Formula  Symmetry  Method  Volume [Å³/atom]  observed
MgBaF<sub>4</sub>  Cmc2<sub>1</sub>  r2SCAN  14.5  volume 14.44 Å³/atom (100 K, diffraction)